First-principles data

We ran DFT-PBEsol on Co3NiSiPb (P3m1) and found that its net moment is 0.4 μB per atom.
When tetragonal Pb2TiRuO6 (I4/m, No. 87) (-1.6% uniaxial strain along [001]) is calculated with DFT-HSE06, the net moment is 0.2 μB per atom.
We ran DFT-r2SCAN on monoclinic ZrW4Ti3Si8 (Pm, No. 6) (-0.75% uniaxial strain along [100]) and found that its net moment is 0.0 μB per atom.
We ran TPSS on VFe2Be (Fm-3m) and found that its net moment is 0.2 μB per atom.
When orthorhombic SrPbRu2O6 (Pmma, No. 51) (Pmma order with 67% unlike pairs) is calculated with DFT-PBE, the net moment is 0.4 μB per atom.
We ran DFT-PBE on trigonal Nb5Mn5Si6 (P31m, No. 157) and found that its net moment is 0.6 μB per atom.
We ran BLYP+U on cubic NiHgF3 (Pm-3m, No. 221) (spins ferromagnetic) and found that its net moment is 0.4 μB per atom.
We ran SCAN on tetragonal TiVO4 (I-4m2, No. 119) (started as F222) and found that its net moment is 0.2 μB per atom.
We ran DFT-PBE on tetragonal AgCrF3 (I4/mcm, No. 140) (spins ferromagnetic) and found that its net moment is 0.8 μB per atom.
We ran DFT-PBE on CoPtAl2 (Fm-3m) and found that its net moment is 0.3 μB per atom.
When trigonal TaWCrN3 (P3m1, No. 156) is calculated with DFT-PBEsol, the net moment is 0.0 μB per atom.
We ran DFT (LDA) on cubic NbRu2Mn (Fm-3m, No. 225) and found that its net moment is 1.0 μB per atom.
We ran DFT-PBE on rhombohedral Bi2FeScO6 (R3, No. 146) (on the lattice of Bi2FeAlO6) (remark: doubtful) and found that its net moment is 0.3 μB per atom.
We ran DFT (LDA) on Co2PdFe (P21/m) (-2.25% biaxial strain in the (001) plane) and found that its net moment is 1.5 μB per atom.
We ran DFT-r2SCAN on half-Heusler TbNiSb and found that its net moment is 2.0 μB per atom.
Experimentally, unstrained NaFeO2 (R-3m) has a saturation moment per atom of 1.25 μB (in a saturating field, pulsed-field magnetization to 25 T). We ran AM05 on monoclinic sodium ferrite (C2/m, No. 12) (+1% biaxial strain in the (001) plane) and found that its net moment is 0.0 μB per atom.
When monoclinic AgFeHf2F11 (C2/m, No. 12) is calculated with PBE+U, the net moment is 0.3 μB per atom.
As measured, VPt3 (Pm-3m) has a saturation moment per atom of 0.0253 μB (Cu3Au type, atomically ordered). When VPt3 (Pm-3m) is calculated with WC, the net moment is 0.3 μB per atom.
We ran TPSS on tetragonal gadolinium oxide bromide (P4/nmm, No. 129) (-3% biaxial strain in the (001) plane) and found that its net moment is 2.3 μB per atom.
We ran rev-vdW-DF2 on hexagonal MoBiF (P-6m2, No. 187) and found that its net moment is 0.4 μB per atom.
When trigonal TiNbW2Co8 (P3m1, No. 156) (+2.25% biaxial strain in the (11-20) plane) is calculated with vdW-DF-cx, the net moment is 0.1 μB per atom.
We ran DFT-PBEsol on tetragonal Fe4CoO5 (I4/mmm, No. 139) and found that its net moment is 1.9 μB per atom.
We ran DFT-PBE on cubic zirconium nickel stannide (F-43m, No. 216) (on the lattice of ZrPtSn) and found that its net moment is 0.0 μB per atom.
We ran DFT-PBE on tetragonal MnRuPt3Ni3 (P4mm, No. 99) (+2% biaxial strain in the (001) plane) and found that its net moment is 1.0 μB per atom.